crystal  space group  functional  E_form [eV/atom]  expt.
ZnMn4S5  R3m  r2SCAN+rVV10  -1.07  -
B1 InN  -  r2SCAN  0.07  InN (wurtzite, P63mc): formation enthalpy -19.3 kJ/mol
ZrCl4  P2/c  r2SCAN+rVV10  -2.16  formation enthalpy -980.5 kJ/mol (single crystal, 298 K)
LuZrOsCu  P4/nmm  r2SCAN  -0.35  -
CrB-type YGe  Cmcm  r2SCAN  -0.98  -
K2PtAs2  Cmcm  PBE  -0.36  -
NaTl3F6  Fm-3m  r2SCAN  -2.21  -
Ta3WB3  Cmcm  PBE  -0.69  -
ordered MnGe0.5Si0.5Te3  R3  r2SCAN  -0.28  -
EuIrSi2  Cmcm  r2SCAN  -0.86  -
ScCrHfO5  Cc  PBE  -2.93  -
MgVO3  Cmcm  r2SCAN  -2.81  -
Sc2O2Se  P63/mmc  r2SCAN  -3.23  -
MgHfN2  R-3m  r2SCAN  -1.67  -
Ni2(AsO4)F  I41/amd  r2SCAN+U  -1.58  -
CsTlTa2S6  Cm  r2SCAN  -1.14  -
RbCrH4  P4/mmm  r2SCAN  -0.14  -
MgGe(BO3)2  R-3  r2SCAN  -2.48  -
LiBeBN2  Cmme  r2SCAN  -1.08  -
AsO2  Pnma  r2SCAN+rVV10  -1.28  As2O4 (phase not stated): formation enthalpy -189.7 kcal/mol (298 K)
La2HfO2N2  I4/mmm  PBE  -2.33  -
WSe2  P-6m2  r2SCAN+D4  -0.59  WSe2 (P63/mmc): formation enthalpy -190 kJ/mol, or -0.64 eV per atom (at 298 K)
Rb2CaMgF6  Fm-3m  PBE  -3.35  -
NaLiLa2S4  R-3m  r2SCAN+rVV10  -2.11  -